{"formula": "SrBi2O4", "sg": "C2/m, #12", "case": "magnesium-for-bismuth substitution (Mg_{Bi}) (site 2 of 2), on 1 of 8 sublattice sites", "xc": "r²SCAN+D3(BJ)", "unit cell dimension a [Å]": 18.56, "b [Å]": 4.282, "c [Å]": 6.099, "average distance from the dopant site to its 4 nearest neighbors [Å]": 2.035, "volumetric strain based on volume per atom [%]": -4.137}
{"formula": "NbMo2SSe5", "sg": "Cm, #8", "xc": "r²SCAN+D3(BJ)", "unit cell dimension a [Å]": 17.38, "b [Å]": 3.346, "c [Å]": 6.607, "theoretical density [g/cm³]": 6.429, "mean NN distance [Å]": 2.494, "lattice angle β of the conventional cell [degrees]": 106.9}
{"formula": "stannite Cu2HgSnSe4", "sg": "I-42m, #121", "case": "ruthenium-for-copper substitution (Ru_{Cu}), on 1 of 8 sublattice sites", "xc": "DFT (r2SCAN)", "unit cell dimension a [Å]": 5.903, "c [Å]": 11.44, "average distance from the dopant site to its 4 nearest neighbors [Å]": 2.386, "volumetric strain based on volume per atom [%]": 0.925}
{"formula": "NaBS2", "sg": "R-3c, #167", "xc": "hybrid DFT (HSE06)", "unit cell dimension a [Å]": 15.17, "c [Å]": 7.575, "experiment": "a = 15.118, c = 7.512 Å (diffraction)"}
{"formula": "Ca3Cu2O4Cl2", "sg": "I4/mmm", "xc": "DFT (r2SCAN)", "unit cell dimension a [Å]": 3.847, "c [Å]": 21.43, "experiment": "a = 3.861 Å (powder)"}
{"formula": "V11Ir", "sg": "C2/m, #12", "xc": "DFT (r2SCAN)", "unit cell dimension a [Å]": 7.318, "b [Å]": 12.55, "c [Å]": 4.234}
{"formula": "HfPt2Se3Te3", "sg": "Cm, #8", "xc": "r²SCAN+D3(BJ)", "unit cell dimension a [Å]": 19.30, "b [Å]": 3.860, "c [Å]": 6.129, "theoretical density [g/cm³]": 8.645, "mean NN distance [Å]": 2.613, "lattice angle β of the conventional cell [degrees]": 91.59}
{"formula": "Pt3Sn2", "sg": "Cmcm, #63", "case": "indium-for-tin substitution (In_{Sn}) (7-fold site), on 1 of 12 sublattice sites", "xc": "DFT (r2SCAN)", "unit cell dimension a [Å]": 3.835, "b [Å]": 12.58, "c [Å]": 7.834, "average distance from the dopant site to its 7 nearest neighbors [Å]": 2.730, "volumetric strain based on volume per atom [%]": -0.046}
{"formula": "AuSnSb", "sg": "F-43m, #216", "case": "bismuth-for-antimony substitution (Bi_{Sb}), on 1 of 8 sublattice sites", "xc": "DFT (r2SCAN)", "unit cell dimension a [Å]": 6.802, "average distance from the dopant site to its 4 nearest neighbors [Å]": 3.015, "volumetric strain based on volume per atom [%]": 0.543}
{"formula": "Heusler MnCo2Ge", "case": "indium-for-manganese substitution (In_{Mn}), on 1 of 8 sublattice sites", "xc": "DFT-PBEsol", "unit cell dimension a [Å]": 5.692, "average distance from the dopant site to its 8 nearest neighbors [Å]": 2.525, "volumetric strain based on volume per atom [%]": 2.098}
{"formula": "MgCd2Hg2Te5", "sg": "Cm", "case": "Au substituting for Cd (site 2 of 2), 1 in 6", "xc": "DFT (r2SCAN)", "unit cell dimension a [Å]": 15.32, "b [Å]": 4.625, "c [Å]": 11.26, "average distance from the dopant site to its 4 nearest neighbors [Å]": 2.730, "volumetric strain based on volume per atom [%]": -1.173}
{"formula": "ScIn4AlN6", "sg": "P3m1, #156", "case": "gallium-for-indium substitution (Ga_{In}) (site 3 of 4), on 1 of 16 sublattice sites", "xc": "DFT (r2SCAN)", "unit cell dimension a [Å]": 3.448, "c [Å]": 16.70, "average distance from the dopant site to its 4 nearest neighbors [Å]": 1.977, "volumetric strain based on volume per atom [%]": -1.328}
{"formula": "LuF3", "sg": "Pm-3m, #221", "xc": "DFT (r2SCAN)", "unit cell dimension a [Å]": 4.265}
{"formula": "Cu3Au-type VPt3", "xc": "DFT (r2SCAN)", "unit cell dimension a [Å]": 3.899, "experiment": "a = 3.879 Å (diffraction)"}
{"formula": "BaIn2O4", "sg": "P21/m, #11", "case": "lead-for-indium substitution (Pb_{In}) (site 1 of 2), on 1 of 8 sublattice sites", "xc": "DFT (r2SCAN)", "unit cell dimension a [Å]": 6.444, "b [Å]": 4.374, "c [Å]": 8.143, "average distance from the dopant site to its 6 nearest neighbors [Å]": 2.346, "volumetric strain based on volume per atom [%]": 2.152}
{"formula": "Zr3AlN2", "sg": "P63/mmc, #194", "xc": "DFT (r2SCAN)", "unit cell dimension a [Å]": 3.227, "c [Å]": 19.82}
{"formula": "CaPtGa5", "sg": "P4/mmm, #123", "case": "aluminum-for-gallium substitution (Al_{Ga}) (12-fold site), on 1 of 20 sublattice sites", "xc": "DFT (r2SCAN)", "unit cell dimension a [Å]": 4.375, "c [Å]": 6.784, "average distance from the dopant site to its 12 nearest neighbors [Å]": 2.998, "volumetric strain based on volume per atom [%]": -0.133}
{"formula": "Cu2ZnSnSe2Te2", "sg": "Fmm2", "xc": "DFT (r2SCAN)", "unit cell dimension a [Å]": 8.317, "b [Å]": 8.424, "c [Å]": 11.81, "theoretical density [g/cm³]": 5.815, "mean NN distance [Å]": 2.498, "mean Se–neighbor distance (4 nearest neighbors) [Å]": 2.500}
{"formula": "Fe3PtNi2", "sg": "Cmmm", "xc": "DFT-PBEsol", "unit cell dimension a [Å]": 3.605, "b [Å]": 10.70, "c [Å]": 3.633, "theoretical density [g/cm³]": 11.37, "mean NN distance [Å]": 2.496, "shortest interatomic contact [Å]": 2.457}
{"formula": "La4RuZn3", "sg": "Fmmm, #69", "xc": "DFT (r2SCAN)", "remark": "doubtful: the differences between the cells may be largely numerical noise or rounding", "unit cell dimension a [Å]": 7.364, "b [Å]": 7.371, "c [Å]": 14.90}
{"formula": "AlB2-type TiB2", "sg": "P6/mmm, #191", "case": "gallium-for-titanium substitution (Ga_{Ti}), on 1 of 8 sublattice sites", "xc": "DFT (r2SCAN)", "unit cell dimension a [Å]": 3.015, "c [Å]": 3.273, "average distance from the dopant site to its 12 nearest neighbors [Å]": 2.408, "volumetric strain based on volume per atom [%]": 0.900}
{"formula": "B1 ScP", "xc": "DFT (r2SCAN)", "unit cell dimension a [Å]": 5.318, "experiment": "a = 5.312 Å (NaCl type)"}
{"formula": "ZrFe4Al8", "sg": "C2/m, #12", "xc": "DFT (r2SCAN)", "unit cell dimension a [Å]": 9.924, "b [Å]": 8.601, "c [Å]": 4.952}
{"formula": "Al6Ge5", "sg": "R-3c, #167", "case": "gold-for-germanium substitution (Au_{Ge}) (6-fold site), on 1 of 20 sublattice sites", "xc": "DFT (r2SCAN)", "unit cell dimension a [Å]": 11.39, "c [Å]": 11.77, "average distance from the dopant site to its 6 nearest neighbors [Å]": 2.560, "volumetric strain based on volume per atom [%]": -0.047}